Formula  Symmetry  Case  Functional  Remark  Result  lab value
MgCuO2  Cm  -  DFT (PBEsol)  -  density of states within about 0.4 eV of the Fermi energy 0.754 states/eV per atom; spin polarisation near the Fermi level -6.08 %; max. atomic spin moment m_s 0.222 Bohr magnetons  -
rocksalt tin(II) sulfide  Fm-3m  -  r2SCAN meta-GGA  -  bulk modulus 59 GPa  SnS (alpha): bulk modulus = 36.6 GPa
Ni2AgInSb  P3m1  -  MACE-MPA-0 (machine-learned potential)  -  volume per atom 17.5 Å³/atom  -
B2PN  P-4m2  -  DFT (PBEsol)  -  reciprocal of the direction-averaged inverse hole effective mass 0.264 m0  -
InSn  Cmme  -  rev-vdW-DF2  -  heat of formation 0.02 eV/atom  -
In4GaN3As2  R3m  -  MACE-MPA-0 (machine-learned potential)  -  volume per atom 19.9 Å³/atom  -
HfTi2SiO8  Pm  -  GLLB-SC  -  reciprocal of the direction-averaged inverse hole effective mass 2.024 m0  -
R8 silicon  R-3  (0001) plane strained biaxially by -1%  DFT (PBEsol)  -  ε_zz (z normal to the (0001) plane) 0.631 %  -
alpha′-Ag3In  -  (110) plane strained biaxially by +0.5%  SevenNet-l3i5 (machine-learned potential)  without LO-TO splitting  highest optical phonon frequency at Γ 126 cm-1  -
GaSb  P4/mmm  -  SCAN  doubtful  Fermi velocity averaged over the Fermi surface 8.848 10⁵ m/s  -
indium monotelluride  -  two-dimensional crystal  SevenNet-0 (machine-learned potential)  -  mean in-plane stiffness (2D Young's modulus) 27.77 N/m  -
TaNbS3Se  P3m1  (0001) plane strained biaxially by +1.6%  revTPSS  -  density of states within about 0.2 eV of the Fermi energy 0.843 states/eV per atom  -
TaNb6N7  R-3  -  DFT (PBEsol)  -  volume per atom 10.5 Å³/atom  -
ZrSnGe4Si2O16  Cm  -0.8% [001] uniaxial strain  r2SCAN meta-GGA  -  reciprocal of the direction-averaged inverse hole effective mass 1.473 m0; E_strain 0.685 meV atom⁻¹; uniaxial stress (tension positive) -2.500 GPa  -
LaCuSn  P63/mmc  -  DFT (PBEsol)  -  lattice constant a 4.537 Å; cell length c 8.098 Å; ρ_calc 7.388 g/cc; ⟨d_NN⟩ 2.850 Å  a = 4.583, c = 8.173 Å (powder and single-crystal XRD)
hexagonal Rb3Sb  P63/mmc  -1.2% biaxial strain in the (0001) plane  CHGNet 0.3.0 (machine-learned potential)  -  E_strain 0.836 meV atom⁻¹; average in-plane stress (tensile positive) -0.199 GPa  -
Si2CGe  R3m  (0001) plane strained biaxially by +1%  GFN1-xTB (tight binding)  -  calculated VBM–CBM gap 0.00 eV  -
BaCd2PAs  P4mm  constrained to the BaCa2PAs lattice  PET-OMat-S+D3(BJ) (machine-learned potential)  -  Voigt–Reuss–Hill shear modulus 6.40 GPa; Hill-averaged Young's modulus 16.81 GPa; C11 20.80 GPa; C12 6.86 GPa; C13 14.55 GPa; C33 30.95 GPa  -
TaN  P63/mmc  -4.5% biaxial strain in the (0001) plane, other dimensions held  r2SCAN+rVV10  -  density of states within about 0.2 eV of the Fermi energy 0.176 states/eV per atom; Fermi velocity averaged over the Fermi surface 6.284 10⁵ m/s; E_strain 131.7 meV atom⁻¹; average in-plane stress (tensile positive) -48.20 GPa  -
ordered GaP0.875As0.125  Cm  -  r2SCAN meta-GGA  -  ρ_calc 4.297 g/cc; ⟨d_NN⟩ 2.363 Å; lattice constant a 13.41 Å; lattice parameter b 7.744 Å; cell length c 6.705 Å; angle β between the conventional lattice vectors a and c 109.5 degrees  -
B1 niobium(IV) carbide  -  -  r2SCAN meta-GGA  -  C44 171.8 GPa; Voigt-Reuss-Hill Poisson ratio ν_VRH 0.231; longitudinal sound speed in the polycrystalline material 8.751 km s⁻¹; v_t (polycrystal) 5.175 km s⁻¹; Debye temperature derived from elastic moduli 757.3 K  C44 = 150 GPa (rock salt, single crystal), Poisson's ratio = 0.21 (fcc), Debye temperature = 637 K (NaCl type, 298 K, diffraction, X-ray Debye-Waller factors)
AuCuSn2  Pnnm  -1% uniaxial strain along [010]  r2SCAN meta-GGA  -  volume per atom 20.8 Å³/atom  -
tantalum(V) oxide  Pmmn  (100) plane strained biaxially by -1.5%  rev-vdW-DF2  -  average electron effective mass 0.41 m0  -
H2Sb2TiO6  P-3m1  constrained to the H2Sb2ZrO6 lattice  DFT (PBE)  -  reciprocal of the direction-averaged inverse hole effective mass 2.198 m0  -
lanthanum tantalate  P-4m2  -  DFT (PBE)  -  volume per atom 12.8 Å³/atom  LaTaO4 (Cmc21): volume = 13.61 Å³/atom (diffraction)
GaAl2As3  P3m1  -  PET-OMat-S (machine-learned potential)  -  volume per atom 23.6 Å³/atom  -
Hf5Nb3  Pm  10 GPa  WC  -  density of states within about 0.2 eV of the Fermi energy 1.057 states/eV per atom  -
FePtNi2  R-3m  -  DFT (PBE)  -  volume per atom 12.6 Å³/atom  -
NbMo3  P2/m  -  PET-OMAD-S (machine-learned potential)  without LO-TO splitting  highest optical phonon frequency at Γ 255 cm-1  -
cubic perovskite BaCrO3  Pm-3m  -  r2SCAN meta-GGA  not the ground state  density of states within about 0.2 eV of the Fermi energy 0.702 states/eV per atom; spin polarisation near the Fermi level 100 %; Voigt–Reuss–Hill shear modulus 82.25 GPa; Hill-averaged Young's modulus 214.2 GPa; C11 230.7 GPa; C12 154.8 GPa  -
YAgO2  P-6m2  started as P-6m2  DFT (PBE)  -  volume per atom 16.3 Å³/atom  -
MgPb4S3Se2  Cm  -  mBJ  -  average electron effective mass 0.29 m0  -